DFT results

Task: estimate the MACE-MPA-0 (machine-learned potential) result for Al1 In1 O6 Sc2 (space group R3) (+1% biaxial strain in the (0001) plane).
Answer: energy relative to the unstrained cell 2.484 meV/atom and mean in-plane stress, positive in tension 3.509 GPa

Q: What does PBE+D3(BJ) give for Cd1 I4 Pb1 (space group P3m1) (remark: without LO-TO splitting)?
A: The highest zone-center phonon is 136 cm⁻¹.

Q: What does bond-order (force field) give for Cd3SeTe2 (space group P3m1) (at 4.5 GPa) (remark: without LO-TO splitting)?
A: The highest zone-center phonon is 240 cm⁻¹.

Task: estimate the PBEsol result for Pb1 Pd1 Ru1 Zn1 (space group P4mm) (-0.8% biaxial strain in the (001) plane).
Answer: density of states within about 0.2 eV of the Fermi level 0.441 states/eV per atom, mean Fermi velocity 4.724 10⁵ m/s, energy relative to the unstrained cell 1.319 meV/atom and mean in-plane stress, positive in tension -1.681 GPa

Task: estimate the PBEsol result for a two-dimensional structure of tin(II) oxide (+4% biaxial strain in its plane) (remark: without LO-TO splitting).
Answer: highest zone-center phonon 484 cm⁻¹

Task: estimate the WC result for a two-dimensional structure of germanium(II) sulfide.
Answer: calculated smallest direct gap 1.468 eV

Q: What does PBEsol give for Al1 N3 Sc1 Y1 (space group I4mm) (remark: doubtful: the gap is so narrow that the bands may be inverted)?
A: The electron effective mass is 0.18 electron masses.

Task: estimate the PBEsol result for Ge1 K1 Li3 O4 (space group P-1).
Answer: volume 11.2 Å³ per atom

Q: What does PBEsol give for Al4 Ga1 Sb5 (space group R3m)?
A: The density is 4.495 g/cm³, the mean distance to the nearest neighbour is 2.660 Å, the lattice constant a is 4.349 Å, the lattice constant c is 53.22 Å and the mean distance from the Sb site to its 4 nearest neighbours is 2.662 Å.

Task: estimate the LDA result for nickelous oxide (space group R-3m).
Answer: largest spin moment on one atom 1.225 μB
Experimentally, it has an ordered moment of 1.8 μB (NaCl type, rhombohedrally distorted, for Ni).

Task: estimate the MACE-MPA-0 (machine-learned potential) result for Mg2La (space group P63/mmc).
Answer: formation energy 0.04 eV per atom

Task: estimate the PBE result for Cu1 Li3 O3 (space group P42/mnm).
Answer: lattice constant a 8.771 Å, lattice constant c 3.611 Å, density 3.165 g/cm³ and mean distance to the nearest neighbour 1.885 Å
Experimentally, it has a = 8.71, c = 3.58 Å (Li3AuO3 type, powder, X-ray diffraction) and a density of 3.17 g/cm³ (Li3AuO3 type, powder).

Task: estimate the PET-MAD-S 1.6 (machine-learned potential) result for hafnium(III) nitride (space group P63/mmc).
Answer: formation energy -1.90 eV per atom
In experiments on HfN (B1, Fm-3m), the formation enthalpy is -88.2 kcal/mol (298 K).

Q: What does PBEsol give for Ag1 Li2 Nb1 O4 (space group P-6m2)?
A: The density is 4.548 g/cm³, the mean distance to the nearest neighbour is 1.992 Å, the lattice constant a is 3.504 Å, the lattice constant c is 9.566 Å and the mean distance from the Ag site to its 3 nearest neighbours is 2.023 Å.

Q: What does PBE give for Ga1 Ni2 Ru1 (space group Fm-3m) (at 12 GPa)?
A: The lattice constant a is 5.751 Å, the density is 10.06 g/cm³, the mean distance to the nearest neighbour is 2.490 Å, the shortest distance from Ga to its first shell of neighbours is 2.490 Å, the longest distance from Ga to its first shell of neighbours is 2.490 Å and the change in volume is -5.425 %.

Task: estimate the PBEsol result for As3 Ga1 N4 (space group P3m1).
Answer: volume 16.1 Å³ per atom

Q: What does GW (G₀W₀@PBE) give for InAlP2 (space group P-4m2) (-1% biaxial strain in the (001) plane)?
A: The calculated smallest direct gap is 2.318 eV.
Measurements on Al0.5In0.5P (alloy, F-43m) find a smallest direct gap of 2.69 eV (film, 5 K).

Task: estimate the PBEsol result for Hf3Zr (space group Pmm2) (-2.4% biaxial strain in the (010) plane) (remark: without LO-TO splitting).
Answer: highest zone-center phonon 174 cm⁻¹

Q: What does PBEsol give for Tl2LiBiCl6 (space group P4/mmm) (on the lattice of Cs2LiBiCl6)?
A: The lowest optical phonon at the zone centre (negative if imaginary) is -28.85 cm⁻¹.

Q: What does LAK give for HgZnSe2 (space group P3m1) (on the lattice of HgZnS2)?
A: The calculated smallest direct gap is 0.797 eV.

Q: What does MACE-MPA-0 (machine-learned potential) give for Cd2 Ga1 In3 O8 (space group R-3m)?
A: The bulk modulus is 131 GPa.

Q: What does HSE06@PBE give for GaAlO3 (space group Cm)?
A: The calculated smallest direct gap is 5.163 eV.
In experiments on GaAlO3 (alloy, R-3c), the band gap is 6.45 eV (film, XPS energy-loss onset).

Task: estimate the PET-MAD-S 1.6 (machine-learned potential) result for As1 Ga1 P1 Tl1 (space group Pmm2) (+2% uniaxial strain along [001]) (remark: without LO-TO splitting).
Answer: highest zone-center phonon 306 cm⁻¹

Task: estimate the LDA result for S2 Te1 Zn3 (space group P3m1) (+2% biaxial strain in the (0001) plane, other dimensions held).
Answer: mean distance to the nearest neighbour 2.363 Å, shortest distance from Te to its first shell of neighbours 2.539 Å and longest distance from Te to its first shell of neighbours 2.612 Å